At the r2SCAN+D3(BJ)-ATM+SOC level, the Ti₆AuAs₂(101̄0) surface (P6̄2m) (18.2 Å thick layer) (remark: doubtful: it includes the strain energy of another functional's geometry) shows a surface energy of 2.2 J/m2.
At the PBEsol level, B_{P} in palladium triphosphide (Im3̄) (substituted fraction x = 1/24) shows a density of states within about 0.4 eV of the Fermi level of 0.371 states/eV per atom.
According to PET-MAD-S 1.6 (machine-learned potential), Tl substituting for Sn (site 3 of 3) in Sn3Ge13 (Cm) (1 in 6) has a substitution energy of 0.7 eV.
According to SevenNet-l3i5 (machine-learned potential), SrFe₂O₆ (P3̄1m) (remark: not the ground state) has an elastic constant C44 of 34.27 GPa, a highest zone-centre vibration of the computed cell of 564.2 cm⁻¹, a Poisson's ratio (Hill average) of 0.322, a longitudinal speed of sound in a polycrystal of 5.491 km/s, a transverse speed of sound in a polycrystal of 2.811 km/s and an elastic Debye temperature of 398.6 K.
According to HSE06, MnGaIn (Amm2) has a computed band gap of 0.0 eV.
At the PBEsol level, Mo₅Ir₄Rh (P4/mmm) shows a lowest optical phonon at the zone centre (negative if imaginary) of 59.71 cm⁻¹.
At the SG4 level, Bi_{Te} (site 4 of 5) in CdHg₃ZnTe₅ (R3m) (substituted fraction x = 1/20) shows a computed gap between filled and empty levels of 0.000 eV.
At the rev-vdW-DF2 level, Ba2SrIn (P4/mmm) shows a density of states within about 0.4 eV of the Fermi level of 1.135 states/eV per atom.
According to r2SCAN, Pt₃AgAu (Cm) (remark: doubtful: it includes the strain energy of another functional's geometry) has an energy of formation of 0.0 eV/atom.
According to v2-sregTM, Hf₂RhAu₃ (P4mm) has a density of states within about 0.4 eV of the Fermi level of 0.452 states/eV per atom.
At the MACE-MPA-0 (machine-learned potential) level, Ni_{Cu} in La₃Cu₂Zn₇ (C2/m) (substituted fraction x = 1/6) shows a substitution energy of -0.1 eV.
According to HSE06, the Ta₄GaGeC₂(112̄0) surface (P6̄m2) (7.9 Å thick layer) has a density of states within about 0.2 eV of the Fermi level of 0.365 states/eV per atom.
Measurements on ScAu (Pm-3m) find a volume of 19.14 Å³/atom (diffraction). At the PBEsol level, B2 ScAu shows a volume of 19 Å³/atom.
According to MACE-MPA-0 (machine-learned potential), PdNiSn4 (P4/mmm) has an energy of formation of -0.3 eV/atom.
At the HSE06 level, Sb substituting for Te in K3TaSeTe3 (R3m) (1 in 12) shows a computed widest gap near the Fermi level of 0.981 eV, a computed gap between filled and empty levels of 0.730 eV, a net spin moment of the cell of 1 μB and a largest spin moment on one atom of 0.322 μB.
At the PBEsol level, a neutral Ta-on-Na antisite (4-fold site) in NaTaO3 (Cmcm) (40-atom cell, from the pure elements) shows a defect formation energy of 4.3 eV.
At the vdW-DF3-opt2 level, Sc₂Se (P3̄m1) shows a density of states within about 0.4 eV of the Fermi level of 1.166 states/eV per atom.
At the r2SCAN level, the Pd₃As₂(0 1 0) surface (Ibam) (5.1 Å thick layer) shows a surface energy of 0.7 J/m2.
At the HSE12s level, Au_{Cu} (site 1 of 3) in Ca₂Cu₄Ga₃Si (P4̄m2) (25% Au doping) (remark: doubtful) shows a density of states within about 0.4 eV of the Fermi level of 0.339 states/eV per atom.
At the r2SCAN level, the SrCo₂Ga₂(1 0 0) surface (I4/mmm) (4.1 Å thick layer) shows a density of states within about 0.2 eV of the Fermi level of 0.522 states/eV per atom and a largest spin moment on one atom of 1.807 μB.
According to r2SCAN, the Tl₃Cd₂I₇(0 1 0) surface (Pbam) (14.7 Å thick layer) has an electron affinity of 3.5 eV.
At the HSE06 level, the NbGe(0 0 1) surface (P2₁3) (10.2 Å thick layer) shows a density of states within about 0.2 eV of the Fermi level of 0.322 states/eV per atom.
At the PET-OMat-S (machine-learned potential) level, CoAl₂Si₂ (C2/m) shows a bulk modulus of 119 GPa.
According to LDA, Ta_{W} in tungsten dinitride (Fd3̄m) (substituted fraction x = 1/8) (remark: doubtful: it includes the strain energy of another functional's geometry) has a substitution energy of -0.1 eV.
According to r2SCAN, neutral V_{Si} in Pd₅Si (Cmcm) (Si-rich limit, 36-atom supercell) has a defect formation energy of 2.3 eV.
At the r2SCAN level, CaMgAg₅ (I4̄m2) shows an energy of formation of -0.2 eV/atom.
According to PBEsol, Sc3Fe2RuSi3 (Amm2) has a density of 5.520 g/cm³, a mean distance to the nearest neighbour of 2.482 Å, a lattice constant a of 3.382 Å, a lattice constant b of 11.45 Å, a lattice constant c of 6.714 Å and a mean distance from Ru to its 4 nearest neighbours of 2.509 Å.
According to r2SCAN+SOC, neutral V_{Ca} in CaY₂ZrAs₄ (P2/m) (supercell size: 32 atoms, reference: pure elements) (remark: doubtful: it includes the strain energy of another functional's geometry) has a defect formation energy of 5.1 eV.
According to HSE06, Fe_{Si} in Si₂CN₄ (Pc) (substituted fraction x = 1/8) has a computed widest gap near the Fermi level of 2.443 eV, a computed gap between filled and empty levels of 0.668 eV, a net spin moment of the cell of 4 μB and a largest spin moment on one atom of 3.965 μB.
According to HSE06, the (100) surface of Sc5AsSe5 (C2/m) (11.4 Å film) (remark: doubtful: it includes the strain energy of another functional's geometry) has a surface energy of 1.3 J/m2.
At the r2SCAN level, the (110) surface of Zr3Mn2Au (P4/mmm) (6.7 Å film) (remark: doubtful) shows a surface energy of 1.2 J/m2.
According to HSE06, Li_{Sn} in SnB₂O₃F₂ (P31m) (substituted fraction x = 1/8) has a computed gap between filled and empty levels of 0.000 eV.